DFT results

In experiments on Ni3TeO6 (R3), the ordered moment is 2.03 μB (for Ni, neutron powder diffraction). r²SCAN+rVV10 gives nickel orthotellurate (Ni3TeO6) in R3, #146 (remark: not the ground state) a highest spin moment of any atom of 1.653 μB. PBE gives the CrB-type YGe (010) surface in Cmcm, #63 (16.1 Å film) a mean nearest-neighbour distance of 2.850 Å, a film thickness t from the outermost nuclear positions of 13.54 Å and a shortest interatomic distance d_min of 2.691 Å.